DFT results

| Crystal | Symmetry | Case | Theory | Remark | Result | experiment |
|---|---|---|---|---|---|---|
| wurtzite ZnTe | - | (10-10) plane strained biaxially by +0.75% | DFT-PBEsol | - | lowest optical phonon at the zone centre (negative if imaginary) 40.36 cm⁻¹; mean lattice thermal conductivity at 300 K 16.69 W/(m K); lattice thermal conductivity across the c axis at 300 K 16.60 W/(m K); lattice thermal conductivity along the c axis at 300 K 16.87 W/(m K); mean lattice thermal conductivity at 300 K with a single isotope of each element 17.26 W/(m K) | unstrained ZnTe (F-43m): thermal conductivity = 0.18 W/(cm K) (300 K, lattice part), thermal conductivity = 18 W/(m K) (300 K) |
| Rb2TlInO4 | P2/m | (010) plane strained biaxially by -2% | DFT (r2SCAN) | - | energy relative to the unstrained cell 6.505 meV/atom; mean in-plane stress, positive in tension -3.283 GPa | - |
| K4GaBr5 | I4 | +3% biaxial strain in the (001) plane | DFT-PBEsol | - | volume 36 Å³ per atom | - |
| Ba2Mg2SeS3 | Pmm2 | - | PET-MAD-S 1.6 (machine-learned potential) | - | transverse speed of sound in a polycrystal 2.602 km/s; elastic Debye temperature 290.1 K | - |
| Pb2Sn2S3Te | Cm | - | r2SCAN+rVV10 | - | mean electron mass 0.26 electron masses | - |
| Se2F | C2/m | - | r2SCAN+D3(BJ) | without LO-TO splitting | top optical phonon 328 cm⁻¹ | - |
| SrZrBi2O8 | C2/m | - | r2SCAN+D3(BJ)-ATM | - | energy of formation -2.0 eV per atom | - |
| SrMgO4 | C2 | - | DFT (r2SCAN) | - | hole mass (harmonic mean over directions) 1.850 m_e | - |
| CaAg2GeS4 | I222 | uniaxial [100] strain of +0.75% | DFT-PBEsol | without LO-TO splitting | top optical phonon 382 cm⁻¹ | - |
| Al2Ga2P2AsSb | Pmm2 | - | SCAN | - | volume 23 Å³ per atom | - |
| CdAlSbSe | R3m | (0001) plane strained biaxially by -3.6% | DFT (r2SCAN) | - | volume 28 Å³ per atom | - |
| Nb4Rh4Sn3Sb | P-43m | - | DFT (r2SCAN) | - | density 8.923 g/cm³; mean distance to the nearest neighbour 2.663 Å; lattice constant a 6.168 Å; mean distance from the Sn site to its 4 nearest neighbours 2.680 Å | - |
| Ba4SbICl4 | Cm | - | DFT-PBEsol | without LO-TO splitting | top optical phonon 188 cm⁻¹ | - |
| Ba2InPO6 | Fm-3m | +2.25% equibiaxial strain in (001), other strain components zero | DFT (r2SCAN) | - | lowest optical phonon at the zone centre (negative if imaginary) 131.2 cm⁻¹ | - |
| RbTaOBr4 | C2 | - | DFT-PBEsol | doubtful | hole mass (harmonic mean over directions) 1.514 m_e | - |
| In2GaP3 | P3m1 | (0001) plane strained biaxially by -0.75% | DFT (LDA) | - | theoretical smallest direct gap 0.520 eV | - |
| LaSc2Al3 | P4/mmm | - | rMS-RPBEl | - | energy of formation -0.4 eV per atom | - |
| Ca4MgTe5 | Immm | +1% biaxial strain in the (001) plane | DFT-PBEsol | - | volume 31 Å³ per atom | - |
| TaWSi2As2 | P4mm | - | MS-PBEl | - | volume 16 Å³ per atom | - |
| fluorite-type CoSi2 | Fm-3m | - | DFT (LDA) | - | lowest optical phonon at the zone centre (negative if imaginary) 342.4 cm⁻¹ | - |
| MgSiO3 | R32 | under 4 GPa pressure | DFT-PBEsol | - | lowest optical phonon at the zone centre (negative if imaginary) 228.0 cm⁻¹; mean lattice thermal conductivity at 300 K 19.94 W/(m K); lattice thermal conductivity across the c axis at 300 K 17.86 W/(m K); lattice thermal conductivity along the c axis at 300 K 24.09 W/(m K); mean lattice thermal conductivity at 300 K with a single isotope of each element 20.19 W/(m K) | MgSiO3 (enstatite, Pbca) at ambient pressure: thermal conductivity = 4.34 W/(m K) (293 K) |
| Y2HfTi3Ir4 | C222 | - | DFT (LDA) | - | density of states within about 0.2 eV of the Fermi level 0.978 states/eV per atom | - |
| Sn3GeO8 | P-4m2 | -1% biaxial strain in the (110) plane | N12 | - | mean electronic relative permittivity 3.946; long-wavelength refractive index (mean over directions) 1.986 | - |
| MgPtNiAl | F-43m | - | DFT (LDA) | without LO-TO splitting | top optical phonon 345 cm⁻¹ | - |
| Al3P2Sb | Cm | - | DFT-PBEsol | - | volume 23 Å³ per atom | - |
| BaAu2P4 | I4/mmm | - | DFT (r2SCAN) | - | density of states within about 0.2 eV of the Fermi level 0.347 states/eV per atom | - |
| ZrGeO4 | Cmmm | +1.5% equibiaxial strain in (001), other strain components zero | DFT (r2SCAN) | - | energy relative to the unstrained cell 6.701 meV/atom; mean in-plane stress, positive in tension 6.779 GPa | - |
| TaNi2Si2 | I4/mmm | in the HfNi2Si2 lattice | DFT-PBEsol | - | density of states within about 0.2 eV of the Fermi level 0.457 states/eV per atom | - |
| ZnTl2SiSe4 | I-42m | - | DFT-PBEsol | - | mean electron mass 0.28 electron masses | - |
| MgCdTe2 | R3m | uniaxial [0001] strain of -3% | hybrid DFT (HSE06) | - | theoretical band gap 2.1 eV | - |
| Ca2Au3Si | Pmm2 | in the Sr2Au3Si lattice | rMS-RPBEl | - | density of states within about 0.2 eV of the Fermi level 0.540 states/eV per atom | - |
| As2O3 | P31c | - | hybrid DFT (HSE06) | - | volume 17 Å³ per atom | As2O3 (P21/c): volume = 15.41 Å³/atom (diffraction) |